| compound | space group | theory | result | experiment |
|---|---|---|---|---|
| monoclinic ordered Ba₁.₅Sr₀.₅MgSi₂O₇ | Cm | HSE06 | computed minimum direct energy gap 6.42 eV | - |
| PbCrO(BO3) | Pnma | HSE06 | computed minimum direct energy gap 3.39 eV; computed band gap with SOC 3.18 eV | - |
| BaSiP2 | C2/c | HSE06 | computed minimum direct energy gap 1.45 eV; computed band gap with SOC 1.42 eV | - |
| trigonal SrMg₂N₂ | P3̄m1 | HSE06 | computed minimum direct energy gap 2.96 eV; computed band gap with SOC 2.95 eV | - |
| Sb2Se2S | Pnma | HSE06 | computed minimum direct energy gap 1.71 eV | Sb2Se2S (alloy, Pnma): band gap 1.25 eV (nanostructure, optical absorption) |
| orthorhombic strontium orthostannate | Pbam | HSE06 | computed minimum direct energy gap 4.21 eV; computed band gap with SOC 4.13 eV | Sr2SnO4 (Cmce): optical gap 4.6 eV (roughly, at an unstated temperature, by optical absorption) |
| orthorhombic RbPaF₆ | Cmme | HSE06 | computed minimum direct energy gap 6.38 eV | - |
| Mg3HgS4 | P-43m | HSE06 | computed minimum direct energy gap 2.98 eV; computed band gap with SOC 2.94 eV | - |
| orthorhombic Ag₃SbS₄ | Pmn2₁ | r2SCANh | computed minimum direct energy gap 1.21 eV; ρ 4.91 g/cm³; formation energy ΔEcp relative to the most competing phases 0 meV per atom | - |
| Sb3AsTe6 | P21/m | HSE06 | computed minimum direct energy gap 0.47 eV | - |
| monoclinic Mo₃S₇Cl₄ | P2₁/c | HSE06 | computed minimum direct energy gap 2.73 eV | - |
| monoclinic CsAlTe₃ | P2₁/c | HSE06 | computed minimum direct energy gap 2.23 eV; computed band gap with SOC 1.99 eV | - |